Computed values

[LDA] hcp Ir (P63/mmc), -2% biaxial strain in the (0001) plane: volume = 14 Å³/atom [expt.: unstrained Ir (Fm-3m): volume = 14.15 Å³/atom (diffraction)]
[PET-OMat-S (machine-learned potential)] Al2B2N3P (P3m1): volume = 10 Å³/atom
[PET-MAD-S 1.6 (machine-learned potential)] VTaN2 (P-6m2), at 6 GPa: volume = 10 Å³/atom
[PBEsol] Zn2SrN2 (P2/m), -1.6% [100] uniaxial strain: density of states within about 0.2 eV of the Fermi level = 0.208 states/eV per atom, energy relative to the unstrained cell = 1.206 meV/atom, uniaxial stress, positive in tension = -1.549 GPa
[PBEsol] rock-salt ScN (remark: without LO-TO splitting): highest zone-center phonon = 305 cm-1 [expt.: ScN (Fm-3m): highest zone-centre phonon = 340.7 cm⁻¹ (film, spectroscopic ellipsometry)]
[PET-OMat-S+D3(BJ) (machine-learned potential)] ordered Sc0.5In0.5N (R-3m), +0.8% equibiaxial strain in (0001): volume = 12 Å³/atom
[HSE06@PBE] ordered Rb0.5Li0.5TaO3 (Fm-3m), at 7.5 GPa: calculated smallest direct gap = 4.064 eV
[PBEsol] HfZr3O8 (I4/mmm) (remark: doubtful: it includes the strain energy of another functional's geometry): formation energy = -3.5 eV/atom
[HSE06@PBE] GeSi5 (I-4m2): calculated band gap = 1.1 eV
[RPBE] post-perovskite IrCaO3, +0.5% equibiaxial strain in (001): magnetic moment = 0.1 μB/atom [expt.: unstrained IrCaO3 (Cmcm): saturation moment per atom = 0.008 μB (polycrystal, 5 K, SQUID magnetometry)]
[LDA] Ga3AsSb2 (I-4m2), using the In3AsSb2 cell parameters: bulk modulus = 19 GPa
[rigid-ion Morse (force field)] SnZrBa2O6 (P4/mmm) (remark: without LO-TO splitting): highest zone-center phonon = 846 cm-1
[PBE] Al6Co2Ni (P4/mmm), at 4 GPa: density of states within about 0.2 eV of the Fermi level = 0.491 states/eV per atom
[PBEsol] Al3Ta3C5 (P6_3/mmc): lattice constant a = 3.240 Å, lattice constant c = 26.64 Å, density = 9.377 g/cm³, mean distance to the nearest neighbour = 2.080 Å, shortest distance from C to its first shell of neighbours = 1.871 Å, longest distance from C to its first shell of neighbours = 2.251 Å
[GW (G0W0 from PBE)] GaP, at 4 GPa: calculated band gap = 2.2 eV [expt.: GaP (zincblende, F-43m) at ambient pressure: band gap = 2.25 eV (indirect)]
[revPBE] ordered Ta0.5Nb0.5C (Cm) (remark: doubtful: it includes the strain energy of another functional's geometry): formation energy = -0.6 eV/atom
[GFN1-xTB (tight binding)] PbSi2N4 (Imma): electron effective mass = 0.27 m_e
[WC] rhombohedral Bi (R-3m) (remark: doubtful): density of states within about 0.4 eV of the Fermi level = 0.170 states/eV per atom
[PBE] PtTiSi2 (Pmn2_1), +0.75% equibiaxial strain in (001): volume = 15 Å³/atom
[PBE] Mg2CdZnO4 (P4/mmm), -1% uniaxial strain along [110]: calculated smallest direct gap = 2.019 eV
[PBEsol] Ta2Mn2O7 (Fd-3m), non-spin-polarized: calculated band gap = 0.0 eV
[PET-OMat-S (machine-learned potential)] Cr4NbC5 (R-3m): volume = 9 Å³/atom
[rev-vdW-DF2] Pb8C7Ge (P3m1): density of states within about 0.4 eV of the Fermi level = 0.231 states/eV per atom
[MACE-MPA-0 (machine-learned potential)] NbSiC2 (P6_3mc) (remark: without LO-TO splitting): highest zone-center phonon = 693 cm-1
[optB88-vdW] ordered HfSSe0.5Te0.5 (P3m1): volume = 25 Å³/atom
[r2SCAN] VMnLi2F10 (P-1): magnetic moment = 0.3 μB/atom
[SevenNet-l3i5+D3(BJ) (machine-learned potential)] Sc2O3 (R3m): lowest optical phonon at the zone centre (negative if imaginary) = 126.4 cm⁻¹
[HSEsol] Sn4Ge2Se3Te3 (P3m1) (remark: doubtful: the gap is so narrow that the bands may be crossed or inverted): calculated smallest direct gap = 0.141 eV
[r2SCAN+rVV10] Al3AsSb2 (P3m1): volume = 27 Å³/atom
[PBEsol] ordered GeS0.5Se0.5, ultrathin sheet: lattice constant a = 3.849 Å, lattice constant b = 4.043 Å, mean distance to the nearest neighbour = 2.443 Å, height between the outermost atoms = 2.492 Å
[HSE06] WS2, sheet, +0.5% biaxial strain in its plane: electron affinity = 3.9 eV
[PBE+U] GdNa3Cl6 (R-3): lattice constant a = 7.127 Å, lattice constant c = 19.12 Å